At the PBE+D3 level, sodium lanthanum tin oxide (NaLaSn2O6) (I-42m) (under biaxial strain of +1% in the (110) plane) shows a theoretical band gap Eg of 1.68 eV. Measurements on unstrained LaAg (Pm-3m) find a C11 of 60.3 GPa (270 K, elastic constant measurement), a C12 of 43.2 GPa (270 K, elastic constant measurement) and a C44 of 20.9 GPa (270 K, elastic constant measurement). At the PET-MAD-S 1.6 (machine-learned potential) level, the La-Ag compound LaAg (Pm-3m) (cell parameters taken from LaHg) shows a Hill shear modulus of 8.47 GPa, a Young's modulus (Voigt–Reuss–Hill average) of 23.63 GPa, a C11 of 43.43 GPa, a C12 of 34.96 GPa, a C44 of 13.42 GPa and a VRH Poisson's ratio of 0.396. At the DFT-PBE level, YSc4AlN6 (C2) shows a mean distance between the aluminum site and the 6 closest atoms of 2.207 angstrom. According to DFT (LDA), ordered Ba0.5Sr0.5TiO3 (P4/mmm) (under biaxial strain of +1.5% in the (001) plane) has a cell parameter a of 5.612 angstrom, a c lattice constant of 3.868 angstrom, a ρ of 5.680 g/cm^3, an average nearest-neighbor distance ⟨dNN⟩ of 2.121 angstrom, a shortest Sr–neighbor distance in the first coordination shell of 2.746 angstrom and a longest Sr–neighbour distance in the first coordination sphere of 2.806 angstrom. According to DFT-PBEsol, titanium tin sulfide (TiSnS4) (P3m1) (remark: doubtful: it includes the strain energy of another functional's geometry) has a formation energy from the elements of -0.87 eV per atom. According to DFT-PBEsol, Cu3Au-type Pt3Sc has a density of states within about 0.2 eV of the Fermi energy of 0.673 states/eV per atom, an average Fermi velocity of 3.918 10⁵ m/s, a direction-averaged Drude plasma frequency of 4.886 eV and a direction-averaged ρλ of 10.14 10⁻¹⁶ Ω m². At the PW91 level, WRuN2 (P3m1) shows a density of states within about 0.4 eV of the Fermi energy of 0.538 states/eV per atom. According to DFT-PBEsol, a 2D form of ordered InTe0.5Se0.5 (ε_biax = +1% in plane) has an electron affinity of 3.83 eV. Experiment gives Mn0.5Cr0.5O2 (alloy, orthorhombically distorted rutile, CaCl2 type, Pnnm) at ambient pressure a saturation moment per atom of 0.107 μB. At the DFT-PBEsol level, chromium manganese oxide (CrMnO4) (Cmmm) (pressure: 15 GPa) shows a net magnetic moment μ of 0.15 Bohr magnetons per atom. At the PET-OMAD-S (machine-learned potential) level, silver arsenide (Pm-3m) shows a compression modulus of 105 GPa. According to r2SCAN+rVV10, platinum ditelluride (P-3m1) has a density of states within about 0.2 eV of the Fermi energy of 0.403 states/eV per atom. At the DFT-PBEsol level, sodium silver chloride (NaAgCl2) (P4/mmm) shows a formation energy from the elements of -1.13 eV per atom. At the DFT-PBEsol level, SnGe2Si3N8 (Pm) (+3.6% biaxial strain in the (001) plane, other dimensions held) shows a ⟨σ∥⟩ (tension positive) of 12.89 GPa. At the HSEsol level, HMn2N (R-3m) (cell parameters taken from Mn2NF) shows a net magnetic moment μ of 2.43 Bohr magnetons per atom. At the DFT (LDA) level, K5CuSb2 (R-3m) (+2.4% biaxial strain in the (0001) plane) shows a theoretical band gap Eg of 0.80 eV. At the RPBE+D3 level, SSb2Te2 (R3m) shows a theoretical lowest direct bandgap of 0.585 eV.